Computed values

- Zr2Nb2C3 (C2/m): PBEsol average volume per atom 13.5 Å³ per atom
- diiron silicide (Fe<sub>2</sub>Si) (P-3m1), uniaxially strained by -0.8% along [0001]: PBEsol average volume per atom 10.4 Å³ per atom
- hexagonal zinc sulfide: PBEsol average volume per atom 19.3 Å³ per atom; vs experimental value: volume 19.81 Å³/atom (diffraction)
- iridium monosilicide (IrSi) (P2<sub>1</sub>/c): HSE06 average volume per atom 13.6 Å³ per atom; vs experimental value: IrSi (Pnma): volume 13.99 Å³/atom (diffraction)
- Al<sub>4</sub>As<sub>3</sub>Ga<sub>2</sub>Sb<sub>3</sub> (P3m1): optPBE-vdW average volume per atom 27.0 Å³ per atom
- Cu<sub>4</sub>Nb<sub>3</sub>Ni<sub>8</sub>Ta (Fmm2), at 2.5 GPa: r²SCAN average volume per atom 12.2 Å³ per atom
- Pd (Im-3m): PBEsol average volume per atom 14.7 Å³ per atom; vs experimental value: Pd (Fm-3m): volume 14.71 Å³/atom (diffraction)
- CdPb<sub>4</sub>Te<sub>5</sub> (I4/mmm), (001) in-plane biaxial strain of +2%: PET-OMAD-S (machine-learned potential) average volume per atom 33.4 Å³ per atom